alpha-P2W
functional: SG4
volume per atom: 14.3 Å³ per atom
expt.: volume = 14.60 Å³/atom (diffraction)

La10NP [P2/m, no. 10]
functional: DFT-r2SCAN
E_form: -0.49 eV/atom